Computed values

## CaBGeH in P3m1
PBEsol results
ρ: 3.965 g/cm^3
mean nearest-neighbour distance: 1.729 Å
cell parameter a: 3.658 Å
unit-cell parameter c: 4.499 Å
d_avg (B site to first-shell neighbours): 1.278 Å

## InScN2 in P3m1
PBEsol results
ρ: 5.274 g/cm^3
mean nearest-neighbour distance: 2.111 Å
cell parameter a: 3.535 Å
unit-cell parameter c: 5.463 Å
mean distance d_avg of the 4 nearest atoms from the Sc site: 2.103 Å

## zinc-blende FeN in F-43m
PBEsol results
ρ: 6.320 g/cm^3
mean nearest-neighbour distance: 1.813 Å
cell parameter a: 4.187 Å
mean distance d_avg of the 4 nearest atoms from the Fe site: 1.813 Å
measured: a = 4.307 Å (diffraction)

## gray tin (tin), (001) in-plane biaxial strain of +3%
PBEsol results
ρ: 5.485 g/cm^3
mean nearest-neighbour distance: 2.860 Å
distance from tin to the closest atom in its first coordination shell: 2.860 Å
longest center-to-vertex distance in the Sn coordination polyhedron: 2.860 Å
lattice strain Δd/d0 of the (001) planes: -3.144 %
measured: unstrained Sn (gray tin, Fd-3m): density 5.75 g/cm³

## YCo2Ge2 in I4/mmm
PBEsol results
ρ: 7.664 g/cm^3
mean nearest-neighbour distance: 2.451 Å
cell parameter a: 3.903 Å
unit-cell parameter c: 10.01 Å
mean distance d_avg of the 4 nearest atoms from the Ge site: 2.304 Å
measured: a = 3.97, c = 10.06 Å (ThCr2Si2-type tetragonal, 300 K, powder x-ray diffraction)

## Sc4Ni3PdSb4 in P-43m
PBEsol results
ρ: 6.926 g/cm^3
mean nearest-neighbour distance: 2.633 Å
cell parameter a: 6.106 Å
average bond length from Ni to its 8 closest atoms: 2.629 Å
average bond length from Pd to its 8 closest atoms: 2.691 Å

## NbFeAs in F4̄3m
PBEsol results
ρ: 8.310 g/cm^3
mean nearest-neighbour distance: 2.439 Å
cell parameter a: 5.633 Å
mean distance d_avg of the 4 nearest atoms from the As site: 2.439 Å

## VNbCS in R3m
PBEsol results
ρ: 6.314 g/cm^3
mean nearest-neighbour distance: 2.205 Å
cell parameter a: 3.162 Å
unit-cell parameter c: 17.12 Å
mean distance d_avg of the 6 nearest atoms from the S site: 2.565 Å